With r2SCAN meta-GGA, we obtain for BaCuScTe2S [Cmcm] a calculated energy gap of 0.6 eV.

Calculations on Zn2SnSe4 [#82] with HSE06 hybrid DFT yield a calculated energy gap of 1.8 eV.

With HSE06 hybrid DFT, we obtain for NaPrO2 [#141] (remark: 4f levels left out) a calculated energy gap of 4.8 eV.

With r2SCAN meta-GGA, we obtain for NaSiBO4 [#173] a calculated energy gap of 6.2 eV.

Calculations on RbInO2 [#166] with HSE06 hybrid DFT yield a calculated energy gap of 3.7 eV.

Calculations on double perovskite Cs2AgInBr6 [Fm-3m] with DD-r²SCANH with spin-orbit coupling yield a calculated energy gap of 2.4 eV. As measured, it has an optical gap of 2.36 eV (powder, diffuse reflectance).

Calculations on NaCu4Sb2 [#166] with r2SCAN meta-GGA yield a calculated energy gap of 0.0 eV.

Calculations on PbHfO3 [#161] (start: r²SCAN) with GW (G₀W₀@r²SCAN) yield a calculated energy gap of 4.5 eV. Experimentally, PbHfO3 (perovskite, Pbam) has a band gap of 3.4 eV (optical measurement).

Calculations on CIPS (CuInP2S6) with HSE06 hybrid DFT yield a calculated energy gap of 2.6 eV.

With HSE06 hybrid DFT, we obtain for Hg3O2(TeO3) [#156] a calculated energy gap of 1.5 eV.

Calculations on WB12 [#225] with GGA-PBE yield a calculated energy gap of 0.0 eV.

Calculations on NaBiO3 [#227] with HSE06 hybrid DFT yield a calculated energy gap of 1.3 eV. When NaBiO3 (R-3) is measured, the band gap is 2.6 eV.